DFT results

Within HSE06 with spin-orbit coupling, Rb2CuVS4 in Fddd, #70 (at the r2SCAN+rVV10 geometry) is found to have a theoretical E_g of 2.32 eV.
CaMg2 in P6_3/mmc, #194 was studied in PBE, where its a equals 6.248 angstrom and its cell parameter along the c axis equals 10.035 angstrom. In experiments on it, a = 6.23, c = 10.12 Å (C14).
Within r2SCAN, indium trichloride (InCl3) in C2/m, #12 is found to have a theoretical E_g of 4.19 eV.
K2AgIn3Se6 in C2/c, #15 was studied in HSEsol, where its E_form equals -0.88 eV atom⁻¹.
Within r2SCAN0, cubic calcium difluoride is found to have a static relative permittivity of 6.7. In experiments on it, the static permittivity is 6.81 (cubic, single crystal, 300 K).
tungsten tetrachloride oxide (WOCl4) in I4, #79 was studied in PET-MAD, harmonic, on a structure that the potential relaxed and DFT didn't (remark: without LO-TO splitting), where its top zone-centre optical mode equals 842 1/cm.
Within PBEsol, AgAuTe4 in P2/c is found to have an elastic stiffness constant C33 of 97.3 GPa, an elastic stiffness constant C44 of 19.2 GPa and an elastic stiffness constant C66 of 36.1 GPa.
wurtzite InN in P63mc was studied in PBE, where its average volume per atom equals 16.1 Å^3/atom. In the lab, InN (P63mc) shows a volume of 15.39 Å³/atom (diffraction).